[r2SCAN] Pt₂Cu (space group Pnma): DOS within ~0.4 eV of E_F = 0.819 states/eV per atom
[PBEsol] MnAgAl2 (space group P4/mmm): longitudinal acoustic velocity (polycrystalline average) = 5.473 km/s, polycrystalline transverse sound velocity = 2.781 km/s, Debye temperature from elastic constants = 382.6 K
[HSE06] VPd (space group Pnma), (100) face, 13.8 Å slab: computed E_g = 0.00 eV
[r2SCAN] ScAlGe (space group Cmcm), (010) face, 9.8 Å slab: work function = 2.85 eV
[mTASK] silver(I) chloride (space group P4₂/mnm): computed lowest direct band-gap energy E_dir = 3.118 eV [measured: AgCl (Fm-3m): smallest direct gap 5.1 eV (roughly, at an unstated temperature, from the absorption edge)]
[SOGGA] Sr2ScIr4Ge3 (space group P-4m2): DOS within ~0.4 eV of E_F = 0.458 states/eV per atom
[PET-OMat-S (machine-learned potential)] Sn₂GeSi₉ (space group Pmm2), neutral Ge vacancy (VGe), 48-atom cell, μ_i = μ_i(pure element) (remark: doubtful: a label or description may not fit the structure that was computed): ΔE_f = 1.32 eV
[PBEsol] Y2CoAl (space group P4/mmm), Ge substituting for Al, 1 in 8: substitution energy = -0.71 eV
[LDA] BaSrMgZnN (space group Pmmm): DOS within ~0.4 eV of E_F = 0.647 states/eV per atom
[HLE17] KNCO (space group R3m), (11-20) surface, 6.2 Å film: electron affinity = 1.52 eV
[r2SCAN] Ba₂TaNbO₆ (space group Fm3̄m): cell parameter a = 8.199 angstrom, ρ_calc = 7.766 g/cm³, mean NN distance = 2.209 angstrom, Ba–neighbour distance averaged over the 12 closest atoms = 2.899 angstrom
[PBEsol] Y₂Fe₃Al (space group R3̄m), neutral Y vacancy (VY), 24-atom cell, μ_i = μ_i(pure element): ΔE_f = 1.70 eV
[r²SCAN+rVV10+SOC] Ge₄Si (space group I4₁/amd) (remark: doubtful: it includes the strain energy of another functional's geometry): E_f = 0.01 eV/atom
[r2SCAN] silver aluminum disulfide (space group P3m1): cell parameter a = 3.513 angstrom, unit-cell edge length c = 6.848 angstrom [measured: a = 3.5, c = 6.84 Å (diffraction)]
[HSE06] Be₂Zn₃Se₅ (space group R3m), (112̄0) face, 5.8 Å slab: computed lowest direct band-gap energy E_dir = 3.152 eV
[r2SCAN] Rb₂Au₂SeTe (space group Amm2), (010) face, 7.0 Å slab (remark: doubtful: the cells may differ in a second way, such as a distortion that only some of them made, so their differences needn't come from the stated change): electron affinity = 2.39 eV